First-principles data

Compound & Space group & System & Functional & Remark & Result & experiment \\
\hline
B2 RhIn & - & biaxially strained by -0.8% in the (110) plane & HISS & - & lowest optical-branch frequency at the BZ center (negative for an imaginary mode) 176.7 1/cm & - \\
tetragonal Sc$_4$AuZn$_3$ & No. 123 & - & AM05 & doubtful: it includes the strain energy of another functional's geometry & formation enthalpy -0.48 eV/atom & - \\
trigonal BaInAs & No. 156 & - & HSE06 & doubtful: it includes the strain energy of another functional's geometry & formation enthalpy -0.84 eV/atom & - \\
tetragonal TaSc$_2$Ru$_3$ & No. 123 & - & r²SCAN & - & atomic volume 16.1 A^3/atom & - \\
hexagonal Co$_6$ZnGaSn$_4$ & No. 191 & - & MACE-MPA-0 (machine-learned potential) & - & formation enthalpy -0.03 eV/atom & - \\
monoclinic ordered Ba$_2$Mg$_{0.5}$Cd$_{0.5}$Bi$_2$ & No. 8 & - & PBEsol & doubtful: the gap is so narrow that the bands may be inverted & average electron effective mass 0.06 m0 & - \\
rhombohedral ordered GaSe$_{0.5}$S$_{0.5}$ & No. 160 & - & rev-vdW-DF2 & - & formation enthalpy -0.65 eV/atom & - \\
monoclinic BiSeBr (bismuth selenobromide) & No. 11 & - & HSE06+D3 & - & lowest optical-branch frequency at the BZ center (negative for an imaginary mode) 31.13 1/cm & - \\
monoclinic ordered Sc$_{0.5}$In$_{0.25}$Al$_{0.25}$N & No. 6 & - & PBE0 & - & atomic volume 13.4 A^3/atom & - \\
monoclinic MgMn$_5$SSe$_5$ & No. 8 & at the lattice parameters of Ca$_5$MgSSe$_5$ & evGW@r²SCAN & - & theoretical band-gap energy 1.75 eV & - \\
orthorhombic Co$_2$RhNi$_3$Cd$_6$ & No. 71 & - & SevenNet-l3i5 (machine-learned potential) & - & atomic volume 15.7 A^3/atom & - \\
orthorhombic Nb$_2$O$_5$ (niobia) & No. 59 & - & TASK & - & theoretical minimum direct energy gap 3.916 eV & Nb2O5 (orthorhombic T-phase, Pbam): band gap 3.42 eV (powder, UV-vis spectroscopy) \\